## AuInS₂ (I4̄2d)
DFT (PBEsol) results
remark: without LO-TO splitting
highest phonon wavenumber at q = 0 (without LO–TO splitting): 305 1/cm

## ordered Ge₀.₂₅Si₀.₇₅ (P2/m), -0.5% isotropic strain within the (010) plane
DFT (PBEsol) results
remark: without LO-TO splitting
highest phonon wavenumber at q = 0 (without LO–TO splitting): 499 1/cm
experimental value: Ge0.25Si0.75 (diamond-type random alloy, Fd-3m): highest zone-centre phonon 502 cm⁻¹ (film, 300 K, Raman scattering)

## Ti2GaAl3 (Cmmm)
PET-OMat-S (machine-learned potential) results
remark: without LO-TO splitting
highest phonon wavenumber at q = 0 (without LO–TO splitting): 340 1/cm

## ordered In₀.₅Al₀.₅P₀.₂₅As₀.₇₅ (R3m), strained +1.12% in shear between [11̄00] and [112̄0]
PET-OMat-S+D3(BJ) (machine-learned potential) results
remark: without LO-TO splitting
highest phonon wavenumber at q = 0 (without LO–TO splitting): 369 1/cm

## HfN₃Y₂ (P3̄m1)
PET-OMAD-S (machine-learned potential) results
remark: without LO-TO splitting
highest phonon wavenumber at q = 0 (without LO–TO splitting): 525 1/cm

## ReMoS3Te (P3m1), at 3 GPa
HSE06+D3(BJ) results
remark: without LO-TO splitting
highest phonon wavenumber at q = 0 (without LO–TO splitting): 495 1/cm

## ordered KSn₀.₅Ge₀.₅Te₂ (Fmm2)
DFT (PBEsol) results
remark: without LO-TO splitting
highest phonon wavenumber at q = 0 (without LO–TO splitting): 220 1/cm

## Li2H6PtO6 (P-3), -2.25% biaxial strain in the (0001) plane
rVV10 results
remark: without LO-TO splitting
highest phonon wavenumber at q = 0 (without LO–TO splitting): 3411 1/cm

## AuBa₂CoN (P4/mmm), at a pressure of 4.5 GPa
DFT (PBEsol) results
remark: without LO-TO splitting
highest phonon wavenumber at q = 0 (without LO–TO splitting): 867 1/cm

## As₂AuIn₃Te₂ (P4̄m2)
PET-OMat-S (machine-learned potential) results
remark: without LO-TO splitting
highest phonon wavenumber at q = 0 (without LO–TO splitting): 197 1/cm

## C₂GeO₄ (C2/c)
DFT-LDA results
remark: without LO-TO splitting
highest phonon wavenumber at q = 0 (without LO–TO splitting): 1695 1/cm

## As₂BIn₂Sb (Imm2)
DFT (PBEsol) results
remark: without LO-TO splitting
highest phonon wavenumber at q = 0 (without LO–TO splitting): 587 1/cm

## Al₂GaZn₂ (P2/m)
PET-OMat-S (machine-learned potential) results
remark: without LO-TO splitting
highest phonon wavenumber at q = 0 (without LO–TO splitting): 235 1/cm

## PtRu (P4/mmm), keeping the FePt lattice
DFT (PBEsol) results
remark: without LO-TO splitting
highest phonon wavenumber at q = 0 (without LO–TO splitting): 248 1/cm

## B₂Ta₂V (P4/mbm)
PET-OMAD-S (machine-learned potential) results
remark: without LO-TO splitting
highest phonon wavenumber at q = 0 (without LO–TO splitting): 653 1/cm

## stibnite S₃Sb₂ (Pnma), +4.5% isotropic strain within the (001) plane
r2SCAN+D3(BJ) results
remark: without LO-TO splitting
highest phonon wavenumber at q = 0 (without LO–TO splitting): 339 1/cm